DFT results

PdCu6 [R-3m] / DFT (r2SCAN) / average volume per atom 12.0 Å³ per atom
AlPd2La2(11-1) surface [C2/c, monoclinic] / DFT (r2SCAN) / E_surf 1.08 J/m2
Hf3MgN4 [Pm-3m, cubic] / DFT (PBEsol) / ΔH_f -1.76 eV atom⁻¹
Ir2MnTa [Fm-3m, cubic] / DFT (r2SCAN) / ΔH_f -0.55 eV atom⁻¹
ordered In0.5Al0.5N [Pmc2_1, orthorhombic] / evGW0 / calculated band gap 2.94 eV [measured: In0.5Al0.5N (alloy, wurtzite, P63mc): optical gap 2.56 eV (film, sputtered on sapphire, degenerate n-type 10^20-10^21 cm-3, Burstein-Moss shifted)]
BiSb7Te12 [C2/m, monoclinic] / the study of doping limits (r2SCAN+rVV10, against HSE06's band edges) / n-type dopability limit below the conduction-band minimum (CBM) 0.18 eV / p-type dopability limit above the valence band edge -0.48 eV
Ga2Cd2Se5 [P2_1, monoclinic] / DFT (r2SCAN) / K_0 36 GPa
Li4MnNbW2O12 [P1] / DFT (r2SCAN) / net spin moment 0.00 μB/atom
Al3Mn4V2 [P-3m1, trigonal] / DFT (r2SCAN) / average energy of a set of vacancies 1.44 eV
Sr3P2 (strontium phosphide) [I-42d, tetragonal] / hybrid DFT (HSE06) / calculated band gap with SOC 0.60 eV
lithium oxybromide antiperovskite / hybrid DFT (HSE06) / calculated band gap 5.90 eV
GdNaO2 [R-3m, rhombohedral] / an estimate of Ce³⁺'s light (PBEsol ΔSCF and a learned potential's force constants) / estimated ΔE_Stokes(Ce³⁺) 0.14 eV / est. emission FWHM per band (Ce³⁺ doublet, 300 K) 161 meV